First-principles data

hybrid DFT (HSE06) gives K₂HN₃C₃O₃ in Cmcm, #63 a calculated largest energy gap near the Fermi level of 5.980 eV and a calculated HOMO-LUMO gap of 5.980 eV. Experimentally, it has an optical gap of 4.94 eV (UV absorption cut-off edge).
evGW0@PBEsol gives MgSeO₄ (magnesium selenate) in I4̄, #82 a calculated largest energy gap near the Fermi level of 8.450 eV and a calculated HOMO-LUMO gap of 8.450 eV.
DD-r2SCANH gives selenium incorporated on the oxygen sublattice (Se_O) (site 3 of 3) in thortveitite-type lutetium pyrosilicate (1-in-28 replacement) a calculated largest energy gap near the Fermi level of 6.581 eV and a calculated HOMO-LUMO gap of 6.581 eV. In the lab, undoped Lu2Si2O7 (C2/m) shows an optical gap of 7.15 eV (10 K, exciton peak in synchrotron VUV luminescence excitation).
r2SCAN+D3(BJ)-ATM gives Pt substituting for Ge in chalcopyrite CdGeP2 in I-42d (1 in 8) a calculated largest energy gap near the Fermi level of 0.466 eV and a calculated HOMO-LUMO gap of 0.000 eV. In experiments on undoped CdGeP2 (I-42d), the band gap is 1.8 eV.
hybrid DFT (HSE06) gives a neutral palladium-on-mercury antisite defect (Pd_Hg) in Rb₂PdHg₂Cl₈ in C2/m, #12 (cell size N_atoms = 26) a calculated largest energy gap near the Fermi level of 3.139 eV and a calculated HOMO-LUMO gap of 3.139 eV.
DFT-PBEsol gives Au substituting for V in MgVO3 in Cmcm (16.7% Au) (remark: doubtful) a calculated largest energy gap near the Fermi level of 0.626 eV.
DFT-PBEsol gives a neutral missing selenium atom (v_Se) (site 4 of 4) in ZnSe (zinc(II) selenide) in R3m, #160 (cell size N_atoms = 32) a calculated largest energy gap near the Fermi level of 1.464 eV and a calculated HOMO-LUMO gap of 1.464 eV. Measurements on undoped ZnSe (cubic, F-43m) find a band gap of 2.8 eV.
TM gives Cd substituting for Bi in Bi2Ti4O11 in C2/m (1 in 6) a calculated largest energy gap near the Fermi level of 2.264 eV and a calculated HOMO-LUMO gap of 0.000 eV. In experiments on undoped Bi2Ti4O11 (monoclinic, C2/c), the optical gap is 3.24 eV (powder, UV-Vis diffuse reflectance).
HSEsol gives a neutral sulfur-on-tin antisite defect (S_Sn) in 2H-tin(IV) sulfide in P3̄m1, #164 (cell size N_atoms = 27) a calculated largest energy gap near the Fermi level of 2.378 eV and a calculated HOMO-LUMO gap of 2.378 eV. Experiment gives undoped SnS2 (CdI2 type, P-3m1) a band gap of 2.22 eV (single crystal, 300 K, indirect, allowed transitions, optical absorption).
optB86b-vdW gives Al₅P₂As₂Sb in Cm, #8 a calculated largest energy gap near the Fermi level of 0.893 eV and a calculated HOMO-LUMO gap of 0.893 eV.
hybrid DFT (HSE06) gives Ag2CdSnSe4 in I-42m a calculated largest energy gap near the Fermi level of 0.753 eV and a calculated HOMO-LUMO gap of 0.753 eV.
DFT-PBEsol gives BaPo in Fm-3m a calculated largest energy gap near the Fermi level of 1.295 eV and a calculated HOMO-LUMO gap of 1.295 eV.
HSEsol gives GeC (germanium carbide) in P3m1, #156 a calculated largest energy gap near the Fermi level of 2.612 eV and a calculated HOMO-LUMO gap of 2.612 eV.
HSE03 predicts that zinc incorporated on the gallium sublattice (Zn_Ga) in α-gallium(III) oxide (1-in-16 replacement) has a calculated largest energy gap near the Fermi level of 3.747 eV, a calculated HOMO-LUMO gap of 0.000 eV, a net μ_spin per cell of 1 μ_B and a largest atomic spin magnetic moment of 0.109 μ_B. When undoped Ga2O3 (α, corundum, R-3c) is measured, the band gap is 5.1 eV.
DSH gives zinc incorporated on the titanium sublattice (Zn_Ti) in karrooite (magnesium dititanate) (1-in-12 replacement) (remark: doubtful) a calculated largest energy gap near the Fermi level of 2.399 eV. When undoped MgTi2O5 (Cmcm) is measured, the band gap is 3.6 eV (298 K).
DFT (LDA) predicts that a neutral missing tellurium atom (v_Te) in CuAlSeTe in I2₁2₁2₁, #24 (cell size N_atoms = 32) has a calculated largest energy gap near the Fermi level of 0.800 eV and a calculated HOMO-LUMO gap of 0.800 eV.